First-principles data

orthorhombic ZrMnGa2 [Cmmm] | PBE | calculated electronic band gap 0.00 eV
Ga2AlP2Sb [Imm2], on the lattice of Ga2AlAs2Sb | PBEsol | average nearest-neighbor distance ⟨dNN⟩ 2.490 Å | P-site bond length averaged over the 4 nearest neighbours 2.461 Å
gamma-nickel | PBEsol | elastic Debye temperature θD 515.5 K; vs observed: Debye temperature = 440 K (calorimetric, fit at T near theta/2)
hexagonal Nb2W3C2N3 [P-6m2], +1% equibiaxial strain in (0001) | PBEsol | DOS within ~0.2 eV of EF 0.260 states/eV per atom
CaCu5-type lanthanum pentanickel, +0.5% equibiaxial strain in (0001) | PBEsol | cell length a 4.939 Å | unit-cell parameter c 3.904 Å | crystal density 8.707 g/cm3 | average nearest-neighbor distance ⟨dNN⟩ 2.489 Å | shortest La–neighbor distance in the first coordination shell 2.851 Å | longest La bond length in the first coordination shell 3.148 Å; vs observed: unstrained LaNi5 (P6/mmm): a = 5.017, c = 3.987 Å (quoted from Buschow and van Mal), density = 8.3 g/cm³ (298 K, as-cast)
trigonal Na3BrI2 [P-3m1], +2% equibiaxial strain in (0001) | PBE | lowest zone-centre optic mode frequency (negative when imaginary) 41.70 cm^-1 | ε∞ (isotropic average) 3.162
trigonal tellurium | PBEsol | cell length a 4.307 Å | unit-cell parameter c 5.950 Å | crystal density 6.650 g/cm3; vs observed: a = 4.45 Å (hex), density = 6.2 g/cm³ (trigonal, 298 K)
orthorhombic MgCdGa2Al2O8 [Imm2], -2% [100] uniaxial strain | PBEsol | average electron effective mass 0.29 m_0
NaCl-type tin selenide, -1% equibiaxial strain in (001) | PBE | strain energy per atom 2.395 meV per atom | mean in-plane stress (negative in compression) -1.420 GPa
orthorhombic CsAuSe [Cmcm], +0.75% equibiaxial strain in (001) | PBEsol | hole effective mass mh* harmonically averaged over directions 0.767 m_0 | strain energy per atom 0.280 meV per atom | mean in-plane stress (negative in compression) 0.189 GPa
CaFeP [P-6m2] | PBE | maximum atom-resolved spin moment 1.750 μ_B
rhombohedral In4GaP3As2 [R3m], +2.4% equibiaxial strain in (0001) | PBE+D3 | strain energy per atom 11.10 meV per atom | mean in-plane stress (negative in compression) 2.695 GPa